{"formula": "FeO₂", "sg": "No. 136", "xc": "r2SCAN+U", "volume per atom [Å³ per atom]": 10.1, "observed": "FeO2 (P1): volume 14.21 Å³/atom (diffraction)"}
{"formula": "MgSn2Sb2", "sg": "Cmc21", "xc": "r2SCAN+rVV10", "volume per atom [Å³ per atom]": 28.5}
{"formula": "HgV₂O₆", "sg": "No. 12", "xc": "r2SCAN+U", "volume per atom [Å³ per atom]": 12.6, "observed": "HgV2O6 (Pbca): volume 11.69 Å³/atom (293 K, diffraction)"}
{"formula": "ErMg₂Hg₃", "sg": "No. 164", "xc": "LDA", "volume per atom [Å³ per atom]": 20.5}
{"formula": "Bi₂O₂Se", "sg": "No. 139", "xc": "r²SCAN", "volume per atom [Å³ per atom]": 18.6, "observed": "volume 18.49 Å³/atom (diffraction)"}
{"formula": "MgGa₂GeSb₄", "sg": "No. 121", "xc": "r2SCAN+rVV10", "volume per atom [Å³ per atom]": 29.7}
{"formula": "La₆Ag₃ZnIn₃Se₁₆", "sg": "No. 161", "xc": "r2SCANh", "volume per atom [Å³ per atom]": 27.1}
{"formula": "Hf₃TaV₃C₃Cl₈", "sg": "No. 156", "xc": "r²SCAN", "volume per atom [Å³ per atom]": 18.5}